Compound, Space group, System, Functional, Remark, Result, measured
Cd1 Pb1 S1 Se1, R3m, "(11-20) surface, 6.3 Å slab", PBE, -, calculated band gap 1.64 eV, -
zinc-blende cadmium selenide, -, "(110) surface, 11.0 Å slab", PBE, -, surface energy 0.28 J/m2, -
Al1 Ga1 In2 N4, Cm, "(010) surface, 6.7 Å slab", AM05, -, calculated band gap 1.09 eV, -
D022 titanium trialuminide, I4/mmm, "(100) surface, 5.8 Å slab", MACE-MPA-0 (machine-learned potential), -, surface energy 1.74 J/m2, -
orthorhombic platinum silicide, Pnma, "(100) surface, 5.6 Å slab", PBEsol, -, electron work function 5.13 eV, PtSi (Pnma): work function 4.97 eV
Ga2SeS, Pmn21, "(100) surface, 7.5 Å film", revPBE+D3(BJ), -, electron affinity (EA) 4.24 eV, -
Pt1 Si2 Ti1, Pmn21, "Ge_Si defect (site 1 of 2), 25% Ge substitution", revPBE, -, density of states within about 0.4 eV of the Fermi energy 0.436 states/eV per atom, -
Cd3 S1 Se1 Te1, Imm2, "(100) surface, 4.4 Å slab", PBE, -, surface energy 0.20 J/m2, -
K2O (potassium oxide), P-3, -, HSE06@PBE, -, calculated band gap 3.17 eV, -
Au1 Pt1, -, "slab cut parallel to the (110) plane, film thickness ~12 Å, {100}-oriented with respect to the parent cubic axes, Pd in place of the outermost Au", PW91, doubtful, density of states within about 0.2 eV of the Fermi energy 1.250 states/eV per atom, -
rhombohedral boron nitride, -, -, vdW-DF2, -, calculated band gap 4.23 eV, "optical gap 5.95 eV (3-layer polytype, 8 K, micro-photoluminescence)"
Zr2CrB2, P4/mbm, "Hf substituting for Zr, 1 in 12", PBE, not the ground state, energy of substitution -0.12 eV, -
Ge2 Si4 W3, Fmm2, -, PBE, -, cell volume per atom 14.3 Å^3/atom, -
Y4HfZrSi2O14, Cm, -, MACE-MPA-0 (machine-learned potential), -, cell volume per atom 15.0 Å^3/atom, -
MgZnO2, P3m1, "(11-20) surface, 9.9 Å film", HSE06@PBE, -, VBM depth below vacuum 7.26 eV, -
C1 Ge1 Si2, P3m1, "(11-20) surface, 5.2 Å slab", PBE, -, electron work function 4.94 eV, -
Zr2Rh2BiSb, R3m, "(11-20) surface, 4.5 Å film", revPBE, -, electron affinity (EA) 3.60 eV, -
Co1 Ni1 Pd1, P3m1, "(11-20) surface, 3.9 Å slab", PBEsol, -, average nearest-neighbor distance 2.370 Å; film thickness t from the outermost nuclear positions 2.712 Å; shortest interatomic distance d_min 2.184 Å, -
ZnO (zinc oxide), -, "(10-10) surface, 11.2 Å slab", HSE06@PBE, -, electron affinity (EA) 4.78 eV, electron affinity 4.6 eV ((10-10) face)
C1 Ge4 Sn1, P3m1, "Sb_Sn defect, 1 of 4 replaced", PBE, -, density of states within about 0.4 eV of the Fermi energy 0.197 states/eV per atom, -
ordered Sn0.5Si0.5O2, Cmmm, "N_O defect (4-fold site), 3.12% N substitution", PBEsol, -, total magnetization of the cell 1 μB; largest single-site spin moment (m_max) 0.608 μB, -
As1 I1 Mg2, R3m, "(11-20) surface, 8.8 Å slab", PBE, -, VBM depth below vacuum 5.08 eV, -
Hf1 O8 Ti1 Zr2, Pm, "Si_Ti defect, 1 of 4 replaced", vdW-DF-C09, doubtful: it includes the strain energy of another functional's geometry, energy of substitution 2.76 eV, -
ordered In0.75Ga0.25N, P3m1, "Al_Ga defect, 1 of 4 replaced", PBEsol, doubtful: it includes the strain energy of another functional's geometry, energy of substitution -1.55 eV, -
Ag2 Nb1 O6 Ta1, R-3, "Ta_Nb^0 defect, 40-atom supercell", revTPSS, -, calculated max. energy gap near EF 1.401 eV; calculated gap between the highest occupied and lowest unoccupied levels 1.401 eV, -
Ta2O5, Cmmm, "N substituting for O (site 2 of 3), 20% N", PBE, -, unit-cell edge length a 3.932 Å; lattice constant c 3.902 Å; mean distance between the dopant and its 3 nearest neighbours 2.098 Å; volume change per atom 2.656 %, -
C1 Ge2 Si1, P3m1, "(11-20) surface, 7.1 Å slab", PBEsol, -, surface energy 0.75 J/m2, -
Hg4TiGeSe8, C2, -, r2SCAN, -, CBM effective mass 0.24 m_0, -
berndtite (tin disulfide), P-3m1, "two-dimensional (2D) nanosheet, 1 ML", PBE+D2, -, electron affinity (EA) 5.19 eV, "SnS2 (P-3m1): electron affinity 4.16 eV (single crystal, 300 K, slight surface contamination, possible band bending, XPS and IPES)"
Mg1 S6 Se2 Zn7, P3m1, "Sb_S defect (site 6 of 6), 5.56% Sb substitution", HSE06, "doubtful: differences from other cells or methods may come from unequal k-meshes, smearings or other settings", total magnetization of the cell 0.000 μB; largest single-site spin moment (m_max) 0.000 μB, -
ZnSiSb2, R3m, "(11-20) surface, 8.5 Å film", PET-OMAD-S (machine-learned potential), -, surface energy 0.50 J/m2, -
ordered Ge0.5Si0.5O2, P21/c, "(010) surface, 8.6 Å slab", HSE06@PBE, -, VBM depth below vacuum 9.84 eV, -